Computed values

crystal  space group  case  theory  remark  result  measured
Y₂InAlS₆  R3, #146  -  PBEsol  -  elastic tensor component C13 51.66 GPa; elastic tensor component C33 88.59 GPa; elastic tensor component C44 19.58 GPa; Poisson's ratio (Voigt–Reuss–Hill average) 0.366; vL (polycrystal) 5.168 km s⁻¹; transverse wave speed cT in a polycrystalline solid 2.373 km s⁻¹  -
MgSi  Pnma, #62  -  PET-MAD-S 1.6 (machine-learned potential)  -  atomic volume 18.8 Å³ per atom  -
NiAg₃  Pmmm, #47  -  WC  -  density of states within about 0.2 eV of the Fermi energy 0.520 states/eV per atom; Fermi velocity averaged over the Fermi surface 4.815 10⁵ m/s  -
rhombohedral KNbO₃  -  [11-20] axis strained by +4.5%, remaining dimensions unchanged  DD-r²SCANH  -  computed min. direct gap 5.445 eV  -
Ni2CuIn  I4/mmm  -  MS-B86bl  -  density of states within about 0.2 eV of the Fermi energy 0.384 states/eV per atom; Fermi velocity averaged over the Fermi surface 6.374 10⁵ m/s  -
Nb₂RuCu  P4/mmm, #123  -  r²SCAN+rVV10  -  density of states within about 0.2 eV of the Fermi energy 0.762 states/eV per atom; Fermi velocity averaged over the Fermi surface 5.067 10⁵ m/s  -
Ta₂W₄Mo  R-3m, #166  ε_[0001] = +1.6%, uniaxial  PET-MAD-S 1.6 (machine-learned potential)  -  strain energy per atom 3.148 meV atom⁻¹; uniaxial stress (tension positive) 3.776 GPa  -
BaHfAs₂O₈  P-3, #147  -  HSE06  -  computed VBM–CBM gap 6.03 eV  -
Y3AgAl3Si2  P-62m  -  HSE06  -  elastic tensor component C44 81.74 GPa; Poisson's ratio (Voigt–Reuss–Hill average) 0.230; vL (polycrystal) 5.949 km s⁻¹; transverse wave speed cT in a polycrystalline solid 3.523 km s⁻¹; Debye temperature from elastic constants 429.0 K  -
GaPS2TeSe  P1  -  r2SCAN  -  crystal density 3.810 g/cm³; average nearest-neighbor distance 2.196 angstrom; a-axis length 5.809 angstrom; lattice parameter b 6.010 angstrom; c-axis lattice parameter 6.012 angstrom; mean bond length between the Ga site and its 4 nearest neighbours 2.420 angstrom  -
ordered Hg₀.₂Zn₀.₈Te  R3m, #160  ε_[1-100] = -1.5%, uniaxial  PBEsol  -  atomic volume 29.0 Å³ per atom  -
ferroelectric LiTaO₃  -  -  LDA  -  mean electronic dielectric constant ε∞ 5.116; long-wavelength refractive index n∞ averaged over polarisation directions 2.262; birefringence (ne − no) 0.018  electronic permittivity = 4.73 (single crystal, at 500 nm, in the basal plane, square of index near 500 nm, not long-wavelength limit), refractive index = 2.18, size of the birefringence = 0.006 (single crystal, at 589 nm)
Sc₆Si₂Te₃Se  C2, #5  -  PBEsol  doubtful: it relaxed to a cell whose proportions differ from the given one's by over 8%  vL (polycrystal) 5.265 km s⁻¹; transverse wave speed cT in a polycrystalline solid 3.054 km s⁻¹; Debye temperature from elastic constants 359.4 K  -
Y2Ru2GeSi  P4mm  at 4 GPa  PBEsol  -  atomic volume 18.4 Å³ per atom  -
CsAu₂F₃  Immm, #71  in the CsAg₂F₃ lattice  HSE06  doubtful  computed min. direct gap 1.380 eV  -
InAl₃PAs₃  P3m1, #156  -  r2SCAN  -  E_form -0.55 eV atom⁻¹  -
HfSnS3Se  Cm  -  rVV10  doubtful: it relaxed to a cell whose proportions differ from the given one's by over 8%  computed min. direct gap 1.107 eV  -
C15 TaCo₂  -  -  r2SCAN  -  density of states within about 0.2 eV of the Fermi energy 0.778 states/eV per atom; spin polarization near EF 24.42 %; maximum spin magnetic moment on a single atom 1.502 μB  -
PbCd3SeTe3  Pmm2  -  r²SCAN+rVV10  -  E_form -0.46 eV atom⁻¹  -
LaScAl₂  P4/mmm, #123  -  BEEF-vdW  without LO-TO splitting  ω_max(Γ) 252 cm-1  -
HfPbGe₂O₈  Pmmm, #47  -  vdW-DF3-opt1  -  directionally averaged hole effective mass (harmonic mean) 1.573 m_0  -
Ag₂HgSnSe₄  I-42m, #121  -  MS1  -  atomic volume 28.2 Å³ per atom  Ag2HgSnSe4 (Pmn21): volume = 27.13 Å³/atom (diffraction)
SrZrSb  I4/mmm, #139  -  MACE-MPA-0 (machine-learned potential)  -  E_form -0.70 eV atom⁻¹  -
YC6  R-3m  -  vdW-DF3-opt1  -  E_form -0.08 eV atom⁻¹  -